PBE+D3(BJ) gives rhombohedral In₂Te₂S (R3m) a density of 6.277 g/cm³, a mean distance to the nearest neighbour of 2.808 Å and a lattice constant a of 4.086 Å.

GGA-PBE predicts that tetragonal Mo₅Co₃Pt₂ (P4/mmm) has a density of 12.49 g/cm³, a mean distance to the nearest neighbour of 2.629 Å, a lattice constant a of 2.684 Å, a lattice constant c of 19.32 Å and a mean distance from the Mo site to its first shell of neighbours of 2.739 Å.

GGA-PBEsol gives hexagonal Be₃Sn (P6̄m2) a density of 4.297 g/cm³, a mean distance to the nearest neighbour of 2.392 Å, a lattice constant a of 2.942 Å, a lattice constant c of 7.515 Å and a mean distance from the Sn site to its 12 nearest neighbours of 2.902 Å.

GGA-PBEsol predicts that tetragonal Mo₄CoPtNi₂ (P4/mmm) has a density of 11.82 g/cm³, a mean distance to the nearest neighbour of 2.608 Å, a lattice constant a of 3.715 Å, a lattice constant c of 7.686 Å and a mean distance from the Mo site to its 12 nearest neighbours of 2.658 Å.

GGA-PBE predicts that L12 NbIr₃ has a density of 18.44 g/cm³, a mean distance to the nearest neighbour of 2.773 Å, a lattice constant a of 3.921 Å and a mean distance from the Ir site to its 12 nearest neighbours of 2.773 Å. As measured, NbIr3 (Pm-3m) has a density of 18.8 g/cm³ (L12) and a = 3.893 Å (diffraction).

GGA-PBEsol predicts that PbHg2ZnTe4 (Aem2) has a density of 6.926 g/cm³, a mean distance to the nearest neighbour of 2.770 Å, a lattice constant a of 9.233 Å, a lattice constant b of 9.239 Å and a lattice constant c of 13.31 Å.

GGA-PBEsol gives monoclinic CdPbSi₂O₇ (C2) a density of 5.830 g/cm³, a mean distance to the nearest neighbour of 1.736 Å, a lattice constant a of 6.845 Å, a lattice constant b of 8.766 Å, a lattice constant c of 4.739 Å and a β of the conventional cell of 102.3 °.

GGA-PBEsol gives MnNi3 (P4/mmm) a density of 8.868 g/cm³, a mean distance to the nearest neighbour of 2.421 Å, a lattice constant a of 2.913 Å, a lattice constant c of 5.098 Å and a mean distance from the Ni site to its 8 nearest neighbours of 2.422 Å.

r²SCAN predicts that monoclinic Sn₅C₃ (Cm) has a density of 6.410 g/cm³, a mean distance to the nearest neighbour of 2.275 Å, a lattice constant a of 14.58 Å, a lattice constant b of 3.638 Å, a lattice constant c of 6.867 Å and a β of the conventional cell of 116.4 °.

GGA-PBEsol predicts that cubic NaAg₃I₄ (P4̄3m) (ε_biax = -0.75% in the (001) plane) has a density of 4.946 g/cm³, a mean distance to the nearest neighbour of 2.833 Å, a shortest distance from Na to its first shell of neighbours of 3.007 Å, a longest distance from Na to its first shell of neighbours of 3.007 Å and a strain normal to the (001) plane of 1.236 %.

GGA-PBEsol gives orthorhombic NiAsS (Immm) a density of 5.550 g/cm³, a mean distance to the nearest neighbour of 2.258 Å, a lattice constant a of 3.297 Å, a lattice constant b of 7.055 Å, a lattice constant c of 8.525 Å and a mean distance from the S site to its 2 nearest neighbours of 2.158 Å. In experiments on NiAsS (gersdorffite, P213), the density is 5.9 g/cm³ (average for mineral).

GGA-PBEsol predicts that cubic Sn₃SiC₄ (P4̄3m) (ε_biax = +1.5% in the (001) plane) has a density of 6.162 g/cm³, a mean distance to the nearest neighbour of 2.029 Å, a shortest distance from Si to its first shell of neighbours of 1.939 Å, a longest distance from Si to its first shell of neighbours of 1.939 Å and a strain normal to the (001) plane of -1.369 %.

GGA-PBE predicts that orthorhombic InGa₃N₃Sb (Pmm2) has a density of 6.306 g/cm³, a mean distance to the nearest neighbour of 2.134 Å, a lattice constant a of 3.286 Å, a lattice constant b of 7.865 Å, a lattice constant c of 4.969 Å and a mean distance from the N site to its 4 nearest neighbours of 2.070 Å.

GGA-PBEsol gives tetragonal Na₄VO₄ (I4̄) a density of 2.155 g/cm³, a mean distance to the nearest neighbour of 1.977 Å, a lattice constant a of 7.975 Å, a lattice constant c of 5.014 Å and a mean distance from the Na site to its 3 nearest neighbours of 2.302 Å.

GGA-PBEsol predicts that Sn2CO6 (C2) has a density of 5.410 g/cm³, a mean distance to the nearest neighbour of 1.635 Å, a lattice constant a of 7.683 Å, a lattice constant b of 4.587 Å, a lattice constant c of 6.052 Å and a β of the conventional cell of 96.13 °.

GGA-PBE gives TlAlCl4 (I4/mcm) a density of 3.829 g/cm³, a mean distance to the nearest neighbour of 2.537 Å, a lattice constant a of 6.455 Å, a lattice constant c of 15.53 Å and a mean distance from the Cl site to its first shell of neighbours of 2.348 Å.

GGA-PBE gives anticotunnite Na₂S a density of 1.990 g/cm³, a mean distance to the nearest neighbour of 2.793 Å, a lattice constant a of 7.163 Å, a lattice constant b of 4.328 Å, a lattice constant c of 8.401 Å and a shortest distance from Na to another atom of 2.755 Å. Measurements on Na2S (C1, Fm-3m) find a density of 1.856 g/cm³.

GGA-PBEsol predicts that cubic MnPtNi₆ (Fm3̄m) (+1.5% [001] uniaxial strain) has a density of 11.01 g/cm³, a mean distance to the nearest neighbour of 2.506 Å, a shortest distance from Ni to its first shell of neighbours of 2.506 Å, a longest distance from Ni to its first shell of neighbours of 2.532 Å and a mean transverse strain of -0.534 %.

GGA-PBEsol gives rhombohedral InAlSb₂ (R3m) a density of 5.018 g/cm³, a mean distance to the nearest neighbour of 2.707 Å, a lattice constant a of 4.484 Å, a lattice constant c of 21.97 Å and a shortest distance from In to another atom of 2.783 Å.

GGA-PBE gives monoclinic Sc₂O₃ (C2/m) a density of 3.475 g/cm³, a mean distance to the nearest neighbour of 2.013 Å, a lattice constant a of 13.15 Å, a lattice constant b of 3.282 Å, a lattice constant c of 6.313 Å and a β of the conventional cell of 104.6 °. Experimentally, Sc2O3 (cubic, Ia-3) has a density of 3.86 g/cm³ (293 K).

GGA-PBEsol predicts that In2MnTiTe4 (I-42m) has a density of 6.082 g/cm³, a mean distance to the nearest neighbour of 2.796 Å, a lattice constant a of 8.344 Å, a lattice constant c of 6.610 Å and a mean distance from the Ti site to its 4 nearest neighbours of 2.616 Å.

GGA-PBEsol gives LiCuO2 (R-3m) (remark: not the ground state) a density of 4.953 g/cm³, a mean distance to the nearest neighbour of 2.023 Å, a lattice constant a of 2.901 Å, a lattice constant c of 14.14 Å and a shortest distance from Cu to another atom of 1.996 Å.

r²SCAN gives trigonal In₆NP₂As₃ (P3m1) a density of 5.416 g/cm³, a mean distance to the nearest neighbour of 2.491 Å, a lattice constant a of 4.145 Å, a lattice constant c of 20.39 Å and a mean distance from the In site to its first shell of neighbours of 2.539 Å.

GGA-PBEsol predicts that rhombohedral GaAl₄As₄Bi (R3m) has a density of 4.671 g/cm³, a mean distance to the nearest neighbour of 2.478 Å, a lattice constant a of 4.095 Å, a lattice constant c of 50.42 Å and a mean distance from the Bi site to its 4 nearest neighbours of 2.653 Å.